- Ca4ZnO5 (I4/m): PBE calculated min. direct gap 3.107 eV
- 2H-WTe₂, ultrathin sheet, 2 layers: LDA cleaving energy 0.36 J m⁻²
- trigonal AuCuSn₂ (No. 164), (101̄0) surface plane, 11.0 Å film: MACE-MPA-0 (machine-learned potential) surface energy γ 0.55 J m⁻²
- B1 HfC, (001) surface plane, 11.6 Å film: r²SCAN work function Φ 4.17 eV [observed: HfC (Fm-3m): work function = 4.63 eV]
- cubic Au₂Bi (No. 227): MS2 (remark: doubtful) D(E) averaged from about 0.4 eV below to about 0.4 eV above E_F 0.224 states/eV per atom
- rhombohedral Li₂HfWO₆ (No. 146), neutral missing lithium atom (VLi) (3-fold site), 40-atom cell: PBE net μ_spin per cell 0.999 μ_B, largest local spin magnetic moment μ_spin 0.121 μ_B
- monoclinic MgZn₃Ge₄O₁₂ (No. 5): MACE-MPA-0 (machine-learned potential) shear modulus (VRH average) 35.03 GPa, Hill Young's modulus E_H 88.99 GPa, maximum zone-centre phonon frequency ω_max of the modelled cell 799.8 1/cm, mixing enthalpy with respect to C2/c MgGeO₃ and C2/c ZnGeO₃ -1.463 meV atom⁻¹, Poisson's ratio ν_H in the Hill approximation 0.270, isotropic aggregate V_P 4.826 km/s
- Li2AgCd, (110) film, about 9 Å thick, with Cu for the outermost Ag: PBEsol work function Φ 3.71 eV